Calculated properties

PtRu₂ in P6̄2m, keeping the Ru₂Ni lattice | r2SCAN+rVV10 | average DOS within approximately ±0.2 eV of the Fermi level 0.995 states/eV per atom
PbCuRh₂ in Fm3̄m | r2SCAN-L | average DOS within approximately ±0.2 eV of the Fermi level 0.413 states/eV per atom | mean magnitude of the group velocity on the Fermi surface 4.953 10⁵ m/s
β1-Ni₃Si | OFR2 | average DOS within approximately ±0.2 eV of the Fermi level 0.559 states/eV per atom | mean magnitude of the group velocity on the Fermi surface 1.526 10⁵ m/s
AlCuNb₂ in I4/mmm | BLYP | average DOS within approximately ±0.2 eV of the Fermi level 0.655 states/eV per atom | mean magnitude of the group velocity on the Fermi surface 4.136 10⁵ m/s
TaZr₃N₄ in Pmm2 | HSE | average DOS within approximately ±0.2 eV of the Fermi level 0.289 states/eV per atom
NbHfCN in R3m | HSE | average DOS within approximately ±0.2 eV of the Fermi level 0.265 states/eV per atom | mean magnitude of the group velocity on the Fermi surface 7.931 10⁵ m/s
ordered In₀.₅Al₀.₅Si in P4/mmm | HSE (remark: doubtful: it relaxed to a cell whose proportions differ from the given one's by over 8%) | average DOS within approximately ±0.2 eV of the Fermi level 0.335 states/eV per atom | mean magnitude of the group velocity on the Fermi surface 10.94 10⁵ m/s
NbCoSi in P-62m | HSE (remark: doubtful: the average over energy may be far from the value at the Fermi level itself, and can even change the other way) | average DOS within approximately ±0.2 eV of the Fermi level 0.437 states/eV per atom
Cd₂Au₅Ag in I4/mmm, keeping the AgAu₅In₂ lattice | r²SCAN | average DOS within approximately ±0.2 eV of the Fermi level 0.288 states/eV per atom
Cr₃Sr₂As₂O₂ in I4̄m2, biaxial ε∥ = -2%, (001) plane | DFT-LDA | average DOS within approximately ±0.2 eV of the Fermi level 0.608 states/eV per atom | spin polarization near EF 44.20 % | maximum local spin moment 3.074 μB; vs experimental value: unstrained Cr3Sr2As2O2 (I4/mmm): ordered moment 2.19 μB (for Cr, 4 K, neutron powder diffraction)
Ag₄PdCa in F4̄3m, biaxial ε∥ = +1%, (111) plane | DFT-LDA | average DOS within approximately ±0.2 eV of the Fermi level 0.250 states/eV per atom | strain energy 0.833 meV atom⁻¹ | mean in-plane normal stress in the tension-positive convention 1.741 GPa
GaIrMg in I4mm | HSE | average DOS within approximately ±0.2 eV of the Fermi level 0.233 states/eV per atom | mean magnitude of the group velocity on the Fermi surface 3.155 10⁵ m/s